| Compound | Symmetry | Case | Theory | Remark | Result | experiment |
|---|---|---|---|---|---|---|
| Nb4WSe10 | R3m | (0001)-plane biaxial strain: -3% | rVV10 | - | volume 21.5 Å³/atom | - |
| Cs2YScS4 | P-3m1 | - | DD-PBE0 | - | calculated E_g 3.12 eV | - |
| V5Mo2 | I4/mmm | - | DFT (r2SCAN) | - | volume 13.9 Å³/atom | - |
| Hf5Ga3 | P63/mcm | - | DFT (PBEsol) | - | volume 19.0 Å³/atom | volume 19.48 Å³/atom (diffraction) |
| Fe3Co3Ni | I4mm | - | SevenNet-l3i5 (machine-learned potential) | doubtful: it relaxed to a cell whose proportions differ from the given one's by over 8% | single-crystal elastic constant C44 193.4 GPa; isotropic Poisson ratio (VRH) 0.340; v_L (polycrystal) 7.520 km/s; speed of sound (shear waves, polycrystal) 3.700 km/s; Debye characteristic temperature from elastic data 549.2 K | - |
| TmAgTe2 | R-3m | - | DFT (PBEsol) | - | ρ 8.094 g/cm^3; mean nearest-neighbor separation 2.994 Å; cell parameter a 4.360 Å; c lattice constant 19.89 Å; average nearest-neighbor distance at the 6-coordinate Ag site 2.974 Å | TmAgTe2 (trigonal, CuScS2 type, P3m1): density 7.93 g/cm³ (X-ray) |
| Ce2GeCl2 | P-3m1 | at 4 GPa | PBEsol+SOC | - | net magnetic moment μ 0.34 μB/atom | - |
| FeMg6Ge2 | P-62m | - | DFT (PBEsol) | - | lowest zone-center optical phonon frequency (negative if imaginary) 54.85 cm⁻¹ | - |
| Ba2IrO4 | I4/mmm | +1% biaxial strain in the (001) plane | DFT (r2SCAN) | - | cell parameter a 4.049 Å; c lattice constant 13.28 Å; ρ 8.097 g/cm^3; mean nearest-neighbor separation 2.215 Å; shortest center-to-vertex distance in the Ba coordination polyhedron 2.663 Å; largest Ba–ligand distance in the first coordination shell 2.866 Å | unstrained Ba2IrO4 (K2NiF4-type layered perovskite, tetragonal, I4/mmm): a = 4.03, c = 13.333 Å |
| TaMnIr2 | Pmmm | at 4 GPa | DFT (PBEsol) | not the ground state | volume 14.0 Å³/atom | - |
| YbPt5 | P6/mmm | +0.8% uniaxial strain along [0001] | DFT (PBEsol) | doubtful: two programs disagree under PBEsol | mean density of states in a window of roughly ±0.2 eV centred on E_F 0.586 states/eV per atom | - |
| Co3Sn2AgIn2 | R3m | constrained to the Co3Ni2AgIn2 lattice | hybrid DFT (HSE06) | - | net magnetic moment μ 0.51 μB/atom | - |
| TlGeBiI6 | P312 | - | MS0 | - | hole effective mass (harmonic mean over directions) 0.552 m_0 | - |
| CdAg3 | Pnma | - | PET-OMAD-S (machine-learned potential) | - | ΔE_f -0.05 eV atom⁻¹ | - |
| BiSeO | I4/mmm | - | PBEsol+D3(BJ) | - | ΔE_f -0.89 eV atom⁻¹ | - |
| Fe3Ge | Pm-3m | (001)-plane biaxial strain: +2% | DFT (PBEsol) | - | net magnetic moment μ 1.56 μB/atom | unstrained Fe3Ge (cubic L1_2 (ε1), Pm-3m): saturation moment per atom 1.65 μB (0 K) |
| La4Zn2Al | R-3m | - | r2SCAN+SOC | - | volume 28.9 Å³/atom | - |
| C5H5ClIAs | P21/m | - | r2SCAN+D3(BJ) | - | calculated minimum direct band gap 2.713 eV | - |
| titanium tritelluride | P4/mmm | - | SevenNet-l3i5 (machine-learned potential) | - | volume 27.4 Å³/atom | - |
| ZrPt5Ag2 | I4/mmm | on the lattice of ZrPt5Cu2 | DFT (r2SCAN) | - | single-crystal elastic constant C33 369.9 GPa; single-crystal elastic constant C44 163.9 GPa; isotropic Poisson ratio (VRH) 0.366; v_L (polycrystal) 4.901 km/s; speed of sound (shear waves, polycrystal) 2.252 km/s; Debye characteristic temperature from elastic data 307.2 K | - |
| ZrPd3Ge2Si2 | Pm | - | DFT (PBEsol) | - | ρ 8.050 g/cm^3; mean nearest-neighbor separation 2.518 Å; cell parameter a 4.952 Å; unit-cell edge length b 4.025 Å; c lattice constant 6.388 Å; interaxial angle β in the conventional cell 97.54 degrees | - |
| ordered Ta0.25Nb0.75N | P21/m | - | DFT (r2SCAN) | - | shortest center-to-vertex distance in the N coordination polyhedron 2.067 Å; largest N–ligand distance in the first coordination shell 2.416 Å | - |
| Mg2Hf2SnO8 | C2/m | - | mBJ | - | hole effective mass (harmonic mean over directions) 3.256 m_0 | - |
| alpha-NaHg | - | at 3 GPa | DFT (PBEsol) | - | cell parameter a 6.411 Å; unit-cell edge length b 10.79 Å; c lattice constant 5.046 Å; ρ 8.506 g/cm^3; mean nearest-neighbor separation 3.085 Å; shortest center-to-vertex distance in the Na coordination polyhedron 3.088 Å | NaHg (Cmcm): a = 7.19, b = 10.79, c = 5.21 Å (diffraction, on the paper's own axes) |